{"formula": "TaTiCa2O6", "sg": "I4/m", "xc": "PBE", "D(E) averaged from about 0.2 eV below to about 0.2 eV above EF [states/eV per atom]": 0.259}
{"formula": "SnAlCoMn", "sg": "F-43m", "xc": "PBEsol", "D(E) averaged from about 0.2 eV below to about 0.2 eV above EF [states/eV per atom]": 0.633, "average band velocity magnitude at EF [10⁵ m/s]": 2.851, "degree of spin polarisation around EF [%]": -49.19, "maximum site-projected spin moment [μ_B]": 3.219}
{"formula": "Cd2SSe", "sg": "R-3m", "case": "at 0.5 GPa", "xc": "PBEsol", "remark": "doubtful", "D(E) averaged from about 0.2 eV below to about 0.2 eV above EF [states/eV per atom]": 0.133}
{"formula": "AuBe", "sg": "Pm-3m", "xc": "TPSS", "D(E) averaged from about 0.2 eV below to about 0.2 eV above EF [states/eV per atom]": 0.235, "average band velocity magnitude at EF [10⁵ m/s]": 13.27, "total energy with respect to the P213 structure [meV atom⁻¹]": 14.14}
{"formula": "AlSb", "sg": "R-3m", "xc": "PBEsol", "D(E) averaged from about 0.2 eV below to about 0.2 eV above EF [states/eV per atom]": 0.525, "average band velocity magnitude at EF [10⁵ m/s]": 13.45}
{"formula": "ZnGeAs2", "sg": "R3m", "xc": "AM05", "D(E) averaged from about 0.2 eV below to about 0.2 eV above EF [states/eV per atom]": 0.160, "average band velocity magnitude at EF [10⁵ m/s]": 4.708}
{"formula": "TiAlGeN", "sg": "P-6m2", "xc": "rev-vdW-DF2", "remark": "doubtful", "D(E) averaged from about 0.2 eV below to about 0.2 eV above EF [states/eV per atom]": 0.335}
{"formula": "simple cubic Bi", "sg": "Pm-3m", "xc": "PBE+D3(BJ)", "D(E) averaged from about 0.2 eV below to about 0.2 eV above EF [states/eV per atom]": 0.545, "average band velocity magnitude at EF [10⁵ m/s]": 17.42}
{"formula": "GeTaCSn", "sg": "Pmm2", "xc": "r2SCAN", "D(E) averaged from about 0.2 eV below to about 0.2 eV above EF [states/eV per atom]": 0.525, "average band velocity magnitude at EF [10⁵ m/s]": 5.002}
{"formula": "rock-salt VC", "sg": "Fm-3m", "xc": "PBEsol", "D(E) averaged from about 0.2 eV below to about 0.2 eV above EF [states/eV per atom]": 0.543, "average band velocity magnitude at EF [10⁵ m/s]": 4.831}
{"formula": "LaSc2N3", "sg": "P-3m1", "case": "on the lattice of YSc2N3", "xc": "PBE", "remark": "doubtful", "D(E) averaged from about 0.2 eV below to about 0.2 eV above EF [states/eV per atom]": 0.054}
{"formula": "AlB3N2As2", "sg": "R3m", "xc": "BLYP", "D(E) averaged from about 0.2 eV below to about 0.2 eV above EF [states/eV per atom]": 0.023}
{"formula": "WAlCO", "sg": "P3m1", "xc": "PBEsol", "D(E) averaged from about 0.2 eV below to about 0.2 eV above EF [states/eV per atom]": 0.429, "average band velocity magnitude at EF [10⁵ m/s]": 3.299, "directionally averaged bare plasma frequency [eV]": 3.537, "basal-plane Drude plasma energy ħω_p [eV]": 3.821, "ωp ∥ c [eV]": 2.885, "ρ × λ (directional average) [10⁻¹⁶ Ω m²]": 14.55}
{"formula": "Sr3RbAsSe2", "sg": "P4/mmm", "case": "-1% biaxial strain in the (001) plane", "xc": "r2SCAN+rVV10", "D(E) averaged from about 0.2 eV below to about 0.2 eV above EF [states/eV per atom]": 0.204}
{"formula": "AlGaNi2", "sg": "P4/mmm", "xc": "SCAN", "D(E) averaged from about 0.2 eV below to about 0.2 eV above EF [states/eV per atom]": 0.423, "average band velocity magnitude at EF [10⁵ m/s]": 6.930}
{"formula": "NiCo4Ge", "sg": "P-6m2", "case": "at 7.5 GPa", "xc": "r2SCAN", "D(E) averaged from about 0.2 eV below to about 0.2 eV above EF [states/eV per atom]": 0.931, "degree of spin polarisation around EF [%]": -63.40, "maximum site-projected spin moment [μ_B]": 1.871}
{"formula": "Cd3STe2", "sg": "P-3m1", "xc": "WC", "D(E) averaged from about 0.2 eV below to about 0.2 eV above EF [states/eV per atom]": 0.290}
{"formula": "HfZrSiGe", "sg": "Pmm2", "case": "on the lattice of ZrTiSiGe", "xc": "r2SCAN", "D(E) averaged from about 0.2 eV below to about 0.2 eV above EF [states/eV per atom]": 0.348}
{"formula": "NiWTi2Si4", "sg": "Pm", "case": "-1.2% biaxial strain in the (001) plane", "xc": "PBE", "D(E) averaged from about 0.2 eV below to about 0.2 eV above EF [states/eV per atom]": 0.437}
{"formula": "cubic perovskite VCaO3", "case": "at 3 GPa", "xc": "LDA", "D(E) averaged from about 0.2 eV below to about 0.2 eV above EF [states/eV per atom]": 0.279, "degree of spin polarisation around EF [%]": 8.74}
{"formula": "Ta3BaO6", "sg": "R3m", "xc": "PBEsol", "D(E) averaged from about 0.2 eV below to about 0.2 eV above EF [states/eV per atom]": 0.307}
{"formula": "SiMoO5", "sg": "Amm2", "xc": "LDA", "D(E) averaged from about 0.2 eV below to about 0.2 eV above EF [states/eV per atom]": 0.167}
{"formula": "CuHgAs", "sg": "P4/nmm", "case": "at 1.5 GPa", "xc": "PBEsol", "D(E) averaged from about 0.2 eV below to about 0.2 eV above EF [states/eV per atom]": 0.327}
{"formula": "Al2InScAs4", "sg": "I4/mmm", "xc": "LAK", "D(E) averaged from about 0.2 eV below to about 0.2 eV above EF [states/eV per atom]": 0.318}
{"formula": "CuW3Ti2", "sg": "C2", "xc": "LDA", "D(E) averaged from about 0.2 eV below to about 0.2 eV above EF [states/eV per atom]": 1.024}
{"formula": "VTiHfN3", "sg": "P3m1", "xc": "LDA", "D(E) averaged from about 0.2 eV below to about 0.2 eV above EF [states/eV per atom]": 0.491}
{"formula": "cubic ZrN", "lab value": "shear modulus = 160 GPa, Young's modulus = 510 GPa (fcc), C11 = 471 GPa (rock salt), C12 = 88 GPa (295 K, neutron scattering)", "xc": "revPBE", "D(E) averaged from about 0.2 eV below to about 0.2 eV above EF [states/eV per atom]": 0.346, "average band velocity magnitude at EF [10⁵ m/s]": 9.883, "Hill shear modulus [GPa]": 144.5, "VRH-averaged elastic modulus E [GPa]": 361.3, "second-order elastic constant C11 [GPa]": 509.8, "second-order elastic constant C12 [GPa]": 107.3}
{"formula": "AgMo", "sg": "P4/mmm", "case": "-1.2% biaxial strain in the (001) plane", "xc": "PBEsol", "D(E) averaged from about 0.2 eV below to about 0.2 eV above EF [states/eV per atom]": 0.650, "average band velocity magnitude at EF [10⁵ m/s]": 5.943, "average in-plane stress (σxx + σyy)/2 (tensile > 0) [GPa]": -4.936}
{"formula": "BiRuHf", "sg": "P-62m", "case": "at 2 GPa", "xc": "PBEsol", "D(E) averaged from about 0.2 eV below to about 0.2 eV above EF [states/eV per atom]": 0.608}
{"formula": "SnGeSe4", "sg": "P2/m", "case": "+2% uniaxial strain along [001]", "xc": "PBE+D3(BJ)", "remark": "doubtful", "D(E) averaged from about 0.2 eV below to about 0.2 eV above EF [states/eV per atom]": 0.154}
{"formula": "NbPI", "sg": "P-6m2", "xc": "PBE+D3(BJ)", "D(E) averaged from about 0.2 eV below to about 0.2 eV above EF [states/eV per atom]": 0.955}
{"formula": "SnIn2NiO6", "sg": "P-6m2", "xc": "r2SCAN", "D(E) averaged from about 0.2 eV below to about 0.2 eV above EF [states/eV per atom]": 0.131}